We ran DFT-r2SCAN on a dilute P solute in body-centered tetragonal indium (remark: it replaces In) and found that its heat of solution from its element is 0.93 eV, its heat of solution at saturation is 1.69 eV and its change of volume is -6.8 Å³ per solute atom.
We ran r²SCAN+rVV10 with HSE06 band edges on V_Te in Cd4Te2SeS in I-42m (in the growth environment that most promotes this defect) (remark: further charges may be stable) and found that its formation energy with Fermi level in mid gap is 1.41 eV.
We ran r²SCAN with HSE06 band edges on Cl_O in LaNbO4 (lanthanum niobate) in I41/a (remark: further charges may be stable) and found that its emission width at 300 K (hole capture at charge 0) is 0.66 eV.
We ran DFT-r2SCAN on Co5Al6(011) in Immm (outermost layer Al, subsurface Co and Al) and found that its surface energy is 2.25 J/m².
We ran r²SCAN+rVV10 on Pb3SnTe4(110) in Pm-3m (outermost layer a half-occupied layer of Pb2Te2, subsurface PbSnTe2) and found that its tensile surface stress averaged over directions is 0.0 N/m.
We ran DFT-r2SCAN on the (111) surface of Mn11Pd21 in P4/mmm (ending in Mn4Pd12 over Mn7Pd9) and found that its work function is 4.64 eV.
When SrCo(SeO4)2(10-14) in R-3 (outermost layer O, subsurface O and O) is calculated with r²SCAN+U, the outer atoms move out from slab middle (O) is -0.11 Å.
When N_O in BaAl(BO3)F2 (BABF) in P-62c (in the growth environment that most promotes this defect) is calculated with r²SCAN with HSE06 band edges, the formation energy with Fermi level in mid gap is 2.33 eV.
We ran DFT-r2SCAN on the (100) surface of tetragonal SrSnO3 in I4/mcm (ending in O over SrSnO, from the bulk band edges) and found that its ionization potential is 6.86 eV. As measured, SrSnO3 (Pnma) has an ionisation energy of 7.923 eV (film, 11 nm, in situ UPS).
When S_O in beta-beryllia is calculated with r²SCAN with HSE06 band edges, the emission width at 300 K (electron capture at charge +1) is 0.86 eV.
We ran r²SCAN with HSE06 band edges on La on Ti's site in tetragonal BaTiO3 in P4mm (remark: further charges may be stable; By its imaginary polar vibration the perfect crystal would distort at 0 K, and these numbers are for the undistorted form) and found that its emission width at 300 K (electron capture at charge 0) is 0.65 eV.
We ran PBE0 on the C_Si–O_i pair in β-silicon nitride in P63/m (remark: C_Si–O_i(-4) can rearrange into a lower defect; some electrons of C_Si–O_i(-4) may be the host's own; C_Si–O_i(-4) may not be converged; C_Si–O_i can rearrange into a lower defect; the host may rearrange around O_i(-2)) and found that its binding energy (positive if they attract) (C_Si(-2) + O_i(-2) → C_Si–O_i(-4)) is -0.86 eV.
We ran DFT-r2SCAN on Mg3RhPd2(110) in P4/mmm (outermost layer Mg3RhPd2, subsurface Mg3RhPd2) and found that its outer atoms move out from slab middle (Rh) is -0.12 Å, its outer atoms move out from slab middle (Mg) is 0.07 Å and its outer atoms move out from slab middle (Pd) is -0.14 Å.
When interstitial H in Mg4TeSe2S in P-4m2 is calculated with r²SCAN+rVV10 with HSE06 band edges, the transition level above valence band (+1/-1) is 1.17 eV and the transition level below conduction band (+1/-1) is 1.69 eV.
When monoclinic sodium hexafluoroscandate(10-1) (outermost layer F, subsurface F) is calculated with DFT-r2SCAN, the surface energy is 0.53 J/m².
When O vacancy in Sr2InTaO6 in P21/c (site 4e at 0.33 0.23 0.04) is calculated with r²SCAN with HSE06 band edges (remark: further charges may be stable), the transition level above valence band (+2/+1) is 3.15 eV, the transition level below conduction band (+2/+1) is 2.70 eV, the transition level above valence band (+1/0) is 3.23 eV and the transition level below conduction band (+1/0) is 2.62 eV.
When Ag2SiS3(001) in P21/c (outermost layer a half-occupied layer of Ag, subsurface 2 S, Ag, S, 2 Si, S, Ag, 2 S, 2 Ag and 2 S, from the bulk band edges) is calculated with DFT-HSE06, the ionization potential is 6.10 eV.
We ran DFT-HSE06 on Gd_Cd in CdIn4As4S in R3m (remark: 4f levels left out) and found that its transition level above valence band (+1/0) is 0.47 eV and its transition level below conduction band (+1/0) is 0.00 eV.
We ran r²SCAN with HSE06 band edges on interstitial H in SrZn2(AsO4)2 in P21/c and found that its unpaired electrons (charge +1) is 0.00, its unpaired electrons (charge 0) is 1 and its unpaired electrons (charge -1) is 0.00.
We ran r²SCAN with HSE06 band edges on Sc_Ba in BaAgScS3 in Pnma (remark: further charges may be stable) and found that its unpaired electrons (charge +1) is 0.00 and its unpaired electrons (charge 0) is 1.
We ran DFT-r2SCAN on GdNi4B(0001) in P6/mmm (outermost layer 3 Ni, subsurface GdB2) and found that its work function is 4.87 eV.
When MgSc2O4(100) in Fd-3m (outermost layer a half-occupied layer of Mg, subsurface Sc2O4, from the bulk band edges) is calculated with DFT-HSE06, the ionization potential is 6.86 eV.
When the B_Si–N_O pair in hafnon (hafnium orthosilicate) is calculated with DFT-r2SCAN, the transition level above valence band (-1/-2) is 2.70 eV.
When HfCrC in P-62m is calculated with DFT-r2SCAN, the nearest neighbours (Cr–C) is 2.17 Å and the nearest neighbours (Hf–C) is 2.46 Å.